Simulation summary

compound	space group	system	method	remark	result	expt.
Ba2O6SbSc	Fm-3m	+0.75% (001) biaxial strain	DFT (PBEsol)	-	energy difference ΔE with respect to the unstrained lattice 1.467 meV per atom; ⟨σ∥⟩ (tension positive) 2.249 GPa	-
β-N4Si3	P6_3/m	[0001] axis strained uniaxially by -1%	DD-r2SCANH	-	computed smallest valence-to-conduction band gap at the same k-point 7.370 eV	unstrained N4Si3 (γ, spinel, Fd-3m): band gap 5.05 eV (direct)
La2ZnSn	Pmm2	-	hybrid DFT (HSE06)	-	wavenumber of the lowest-lying optical phonon at the Brillouin zone centre (negative if imaginary) 27.81 cm⁻¹	-
Cs2H6IrRb	Fm-3m	-	DFT (r2SCAN)	-	static k value 8	-
ZrSe	P4/nmm	-	DFT (PBEsol)	-	wavenumber of the lowest-lying optical phonon at the Brillouin zone centre (negative if imaginary) 67.57 cm⁻¹	-
BiSiTe3	P-31m	-	PET-OMAD-S+D3(BJ) (machine-learned potential)	-	formation enthalpy -0.1 eV atom⁻¹	-
La2NiZn	Amm2	pressure: 4.5 GPa	hybrid DFT (HSE06)	-	cell volume per atom 24 A^3/atom	-
ordered Sn0.5Ge0.5	Cm	at the lattice parameters of AlGe	optB88-vdW	-	computed energy gap 0.0 eV	-
O9Pb4Ta2	P6_3/m	-	MACE-MPA-0 (machine-learned potential)	-	c44 23.26 GPa; polycrystalline Poisson's ratio ν (Hill average) 0.373; vL (polycrystal) 3.712 km/s; transverse wave speed cT in a polycrystalline solid 1.672 km/s; ΘD (elastic) 218.6 K	-
C2HgN2S2	C2/m	pressure: 1.5 GPa	r2SCAN+D3(BJ)	-	cell volume per atom 18 A^3/atom	C2HgN2S2 (C2/m) at ambient pressure: volume 20.12 Å³/atom (diffraction)
Al2As2GaIn3P4	Cm	-	DFT (PBEsol)	-	computed energy gap 1.0 eV	-
BaNi3	R-3m	-	DFT (r2SCAN)	-	lattice parameter a 4.083 angstrom; calculated density 6.779 g cm⁻³; average nearest-neighbor distance ⟨dNN⟩ 2.493 angstrom	-
GaInO6Sc2	P-3m1	[0001] axis strained uniaxially by -2%	RS-DDH	-	computed energy gap 4.1 eV	-
Au2Ge2ScY	P3m1	-	PET-OMat-S (machine-learned potential)	-	formation enthalpy -0.8 eV atom⁻¹	-
Lu6P3TeSe2	C2/m	-	r2SCAN+D3(BJ)	-	formation enthalpy -1.9 eV atom⁻¹	-
Ge2RhRuSr2	P-4m2	-	DFT (PBEsol)	-	basal-plane resistivity scaling figure of merit (ρ0λ) 22.36 10⁻¹⁶ Ω m²; out-of-plane (c-axis) ρλ product 18.17 10⁻¹⁶ Ω m²; polycrystalline Poisson's ratio ν (Hill average) 0.199; vL (polycrystal) 3.808 km/s; transverse wave speed cT in a polycrystalline solid 2.335 km/s; ΘD (elastic) 271.6 K	-
ordered Hg0.75Zn0.25Te	R3m	-	PBEsol+D3(BJ)	-	wavenumber of the lowest-lying optical phonon at the Brillouin zone centre (negative if imaginary) 17.64 cm⁻¹	-
Ba2Sb	Fm-3m	-	rev-vdW-DF2	without LO-TO splitting	top zone-centre optical mode 107 cm⁻¹	-
Al3AsGa5N7	P3m1	-	MACE-MPA-0 (machine-learned potential)	-	wavenumber of the lowest-lying optical phonon at the Brillouin zone centre (negative if imaginary) 44.99 cm⁻¹	-
AgGa2PtTi2	P-6m2	-	DFT (r2SCAN)	-	calculated density 9.497 g cm⁻³; average nearest-neighbor distance ⟨dNN⟩ 2.602 angstrom; lattice parameter a 4.399 angstrom; cell length c 5.614 angstrom; ⟨d⟩ from the Ag site to its 11 NNs 2.797 angstrom	-
2H delafossite AgAlO2	-	+2% (0001) biaxial strain	r2SCAN0	-	computed energy gap 3.9 eV	unstrained AgAlO2 (Pna21): band gap 2.8 eV (powder)
Nb2PtAl3	P3m1	-	r2SCAN-L	-	N(E) within ~0.2 eV of EF 0.720 states/eV per atom	-
hexagonal NTa2	P-31m	-	DFT (LDA)	-	cell volume per atom 13 A^3/atom	-
Ag2AuIn	P4/mmm	-	AM05	-	N(E) within ~0.2 eV of EF 0.287 states/eV per atom; Fermi-surface average of vF 12.14 10⁵ m/s	-